With ωB97X, we obtain for Ca3SiO [#74] (-3.6% uniaxial strain along [010]) a computed smallest direct gap of 3.759 eV. Experimentally, unstrained Ca3SiO (Imma) has a band gap of 0.87 eV (powder, diffuse reflectance).
With DFT-r2SCAN, we obtain for ordered Cd0.2Zn0.8Se0.2Te0.8 [#160] (remark: without LO-TO splitting) a highest zone-center phonon of 219 cm-1.